{"compound": "pyrite-type PtSb2", "space_group": "Pa-3", "experiment": "formation enthalpy -159.6 kJ/mol (powder, high-temperature direct synthesis calorimetry)", "method": "r2SCAN+rVV10", "formation energy [eV per atom]": -0.53}
{"compound": "EuB₄O₇ (europium(II) tetraborate)", "space_group": "Pmn2₁, #31", "method": "r2SCAN meta-GGA", "formation energy [eV per atom]": -2.77}
{"compound": "NaLiWCl₆", "space_group": "Pmmm, #47", "method": "r2SCAN+rVV10", "formation energy [eV per atom]": -1.35}
{"compound": "Sr₂BrCl₃", "space_group": "Pn3̄m, #224", "method": "r2SCAN+rVV10", "formation energy [eV per atom]": -2.78}
{"compound": "TiReF8", "space_group": "Cmmm", "method": "r2SCAN meta-GGA", "formation energy [eV per atom]": -2.87}
{"compound": "K₂MnO₃", "space_group": "C2/c, #15", "method": "r2SCAN+U", "formation energy [eV per atom]": -1.82}
{"compound": "Cu3Au-type HfPt₃", "experiment": "HfPt3 (P63/mmc): formation enthalpy -513 kJ/mol (298 K)", "method": "BEEF-vdW", "formation energy [eV per atom]": -1.05}
{"compound": "Gd₂MgMnO₆", "space_group": "R3̄, #148", "method": "r2SCAN+U", "formation energy [eV per atom]": -3.14}